According to hybrid DFT (HSE06), InCuMg (#107) (remark: doubtful) has an average Fermi velocity of 12.26 10⁵ m/s.
According to PET-OMAD-S (machine-learned potential), fluorite-type Sn<sub>2</sub>Pt ((110) plane strained biaxially by +1.2%) has an energy difference ΔE with respect to the unstrained lattice of 1.084 meV/atom and a mean biaxial stress (tension positive) of 0.736 GPa.
According to HLE16, Ga<sub>2</sub>In<sub>2</sub>AsP<sub>2</sub>Sb (#3) (at 1.5 GPa) has a theoretical bandgap of 0.49 eV.
According to HSE12s, InGaBAlP<sub>4</sub> (#6) has a theoretical lowest direct bandgap of 1.216 eV.
At the MS2 level, BP (#187) shows a formation energy from the elements of 1.01 eV atom⁻¹. Experiment gives BP (F-43m) a formation enthalpy of -115 kJ/mol (give or take 0.024, from β-rhombohedral boron and white phosphorus, at 298 K, by fluorine combustion calorimetry).
At the hybrid DFT (HSE06) level, Cu<sub>2</sub>NiCa (#160) shows a V/N of 17.9 Å³ per atom.
According to WC, PbPd<sub>5</sub> (#12) has a DOS near E<sub>F</sub> (about ±0.2 eV) of 0.698 states/eV per atom.
According to DFT (PBEsol), Hf4InB2P (P-6m2) has a bulk modulus of 127 GPa.
According to r²SCAN+D3(BJ), YAlO3 (Pnma) (+1.2% uniaxial strain along [100]) has a static relative permittivity of 16.3. In the lab, unstrained YAlO3 (Pnma) shows a static permittivity of 16 (300 K, at 10 GHz).
At the DFT (r2SCAN) level, ordered Sn<sub>0.125</sub>Ge<sub>0.125</sub>Si<sub>0.75</sub> (#6) shows a V/N of 22.0 Å³ per atom.
At the HSE06+D3(BJ) level, SO3 (P21/c) (+1% biaxial strain in the (010) plane) shows a softest optical mode frequency at q = 0 (negative if unstable) of 38.78 cm-1.
At the r²SCAN+D3(BJ)-ATM level, Mg<sub>2</sub>GeO<sub>4</sub> (#227) shows a formation energy from the elements of -2.61 eV atom⁻¹.
According to SevenNet-0 (machine-learned potential), SrBa<sub>5</sub>O<sub>2</sub>S<sub>4</sub> (#12) has a formation energy from the elements of -2.22 eV atom⁻¹.
According to hybrid DFT (HSE06), Mg3Zn3S2Se4 (Cm) (+1% uniaxial strain along [010]) has a distance from Se to its farthest first-shell neighbor of 2.592 Å and an average transverse strain of -0.318 %.
At the HISS+SOC level, In<sub>4</sub>GaAsBi<sub>4</sub> (#44) shows a theoretical bandgap of 0.00 eV.
At the MS1 level, CuKH<sub>2</sub> (#122) shows a m<sub>h</sub>* (harmonic average over directions) of 0.715 m_0.
At the DFT (PBEsol) level, ordered Sc<sub>0.5</sub>In<sub>0.5</sub>N (#141) (at 5 GPa) shows a V/N of 11.6 Å³ per atom.
At the evGW0@r²SCAN level, Zn<sub>2</sub>OS (#8) shows a theoretical lowest direct bandgap of 2.531 eV.
According to DFT (r2SCAN), V<sub>2</sub>HfC<sub>2</sub> (#166) has a DOS near E<sub>F</sub> (about ±0.2 eV) of 0.382 states/eV per atom.
At the hybrid DFT (HSE06) level, GaInPAs (#156) shows a V/N of 24.2 Å³ per atom.
According to PET-MAD-S 1.6 (machine-learned potential), ordered AlGe<sub>0.5</sub>Si<sub>0.5</sub> (#8) (remark: doubtful: the cell is unstable against strain in DFT) has an isotropic shear modulus μ (Hill approximation) of 33.20 GPa, a polycrystalline Young's modulus (Hill) of 87.65 GPa, a VRH Poisson's ratio of 0.320, a v<sub>L</sub> (polycrystal) of 5.806 km/s, a transverse wave speed c<sub>T</sub> in a polycrystalline solid of 2.988 km/s and a Debye temperature (elastic) of 385.4 K.
At the DFT (LDA) level, Na2Be2SbAs (P-6m2) (1 + 1 superlattice) (remark: doubtful) shows an average high-frequency dielectric constant of 9.675 and a long-wavelength index of refraction (isotropic average) of 3.111.
At the hybrid DFT (HSE06) level, Sn<sub>2</sub>Ca<sub>4</sub>Te<sub>3</sub>Se<sub>3</sub> (#12) shows a formation energy from the elements of -1.41 eV atom⁻¹.
According to PET-OMAD-S+D3(BJ) (machine-learned potential), Al<sub>2</sub>Mg<sub>2</sub>Te<sub>4</sub>Se (#164) (uniaxial [1-100] strain of +0.5%) (remark: without LO-TO splitting) has a highest optical phonon frequency at Γ of 416 cm-1.